{"formula": "NaAgAu2F8", "sg": "I422", "xc": "DFT-LDA", "remark": "doubtful: it includes the strain energy of another functional's geometry", "energy of mixing from AgAuF4 and NaAuF4 in the I4/mcm structure [meV/atom]": 1.427}
{"formula": "stannic selenide", "sg": "Fdd2, orthorhombic", "xc": "DFT-LDA", "volume [Å³/atom]": 28.6, "experiment": "SnSe2 (P-3m1): volume = 25.64 Å³/atom (diffraction)"}
{"formula": "filled skutterudite Fe4LaP12", "case": "neutral P_Fe, 34-atom host supercell, chemical potentials taken from the elemental phases", "xc": "GGA-PBE", "formation energy [eV]": 2.60}
{"formula": "VTiTa2Se8", "sg": "C2/m, monoclinic", "xc": "PET-OMat-S (machine-learned potential)", "bulk modulus [GPa]": 59}